Experimentally, C3NH5Br (P-1) has a volume of 10.66 Å³/atom (100 K, diffraction). At the DFT (LDA) level, C3NH5Br (P-1) shows a volume per atom of 9.9 Å3/atom.

At the PET-OMat-S (machine-learned potential) level, Sr2Au2Ge3 (Cmcm) shows a volume per atom of 23.7 Å3/atom.

At the DFT-r2SCAN level, Sn4OF6 (P2_12_12_1) shows a volume per atom of 19.5 Å3/atom.

In the lab, CoAsS (Pca21) shows a volume of 14.51 Å³/atom (diffraction). At the DFT-r2SCAN level, CoAsS (P213) shows a volume per atom of 14.3 Å3/atom.

According to DFT-HSE06, BaSnS3 (C2/m) has a volume per atom of 29.0 Å3/atom.

At the DFT-PBEsol level, MgZnHfO4 (Cm) shows a volume per atom of 12.9 Å3/atom.

According to DFT-r2SCAN, ZrIr3Ge4 (Pm) has a volume per atom of 16.8 Å3/atom.

At the PET-OMAD-S (machine-learned potential) level, LaPtAuGa2 (P4/nmm) shows a volume per atom of 19.8 Å3/atom.

At the DFT-PBEsol level, PbCd3Se2S2 (Cm) shows a volume per atom of 27.0 Å3/atom.

According to DFT-PBEsol, PbSn2ZnSe3S (P1) has a volume per atom of 26.4 Å3/atom.

According to SevenNet-l3i5 (machine-learned potential), VCu (Pmma) has a volume per atom of 12.3 Å3/atom.

According to DFT-r2SCAN, K4Ag3AuC8 (Fmmm) has a volume per atom of 24.6 Å3/atom.

In experiments on TaPt2 (Cmcm), the volume is 15.90 Å³/atom (diffraction). At the DFT (LDA) level, TaPt2 (I4/mmm) shows a volume per atom of 15.6 Å3/atom.

At the DFT-PBEsol level, Au6In2Sn (C2/m) shows a volume per atom of 19.1 Å3/atom.

According to DFT-PBEsol, ScW5 (C2/m) has a volume per atom of 16.1 Å3/atom.

At the PET-MAD-S 1.6+D3(BJ) (machine-learned potential) level, AuInTe2 (P2_1) shows a volume per atom of 28.9 Å3/atom.

According to DFT-r2SCAN, C14 Laves phase ScTc2 (P63/mmc) has a volume per atom of 16.8 Å3/atom.

According to DFT-r2SCAN, Pt6Ag3AuCu4 (P1) has a volume per atom of 14.8 Å3/atom.

According to SevenNet-0 (machine-learned potential), MgCd2S2Te (Cm) has a volume per atom of 28.2 Å3/atom.

At the PET-MAD-S 1.6 (machine-learned potential) level, Ga6AlInAs6Sb2 (Pm) shows a volume per atom of 25.0 Å3/atom.

According to PET-OMAD-S (machine-learned potential), Pd2Au7 (P-31m) has a volume per atom of 16.4 Å3/atom.

According to SevenNet-l3i5 (machine-learned potential), CsH2N (P21/m) (remark: doubtful: it relaxed to a cell whose proportions differ from the given one's by over 8%) has a volume per atom of 20.3 Å3/atom.

At the DFT-PBEsol level, Ca3FeN3 (Cmcm) shows a volume per atom of 14.7 Å3/atom.

At the DFT-HSE06 level, Ti3RhCo4Ir4 (P2/m) (remark: doubtful: the cell isn't fully relaxed) shows a volume per atom of 13.7 Å3/atom.

According to DFT-r2SCAN, Mg2CdS2Te (Cm) has a volume per atom of 21.2 Å3/atom.

At the r2SCAN+D3(BJ) level, Hf3SnS8 (P2/m) shows a volume per atom of 22.6 Å3/atom.

According to SCAN+rVV10, ZrIBr2 (Cmcm) has a volume per atom of 33.6 Å3/atom.

According to DFT-PBEsol, Ca4IrZn (C2/c) has a volume per atom of 28.0 Å3/atom.

According to rev-vdW-DF2, SnSCNF (Pnma) has a volume per atom of 19.5 Å3/atom.

When SrAgBi (P63/mmc) is measured, the volume is 29.10 Å³/atom (diffraction). According to DFT-PBEsol, SrAgBi (F-43m) has a volume per atom of 29.4 Å3/atom.

At the MACE-MPA-0 (machine-learned potential) level, YScTaNbO8 (P2) shows a volume per atom of 12.6 Å3/atom.

At the SG4 level, Y2BiPS2 (P-4m2) shows a volume per atom of 21.3 Å3/atom.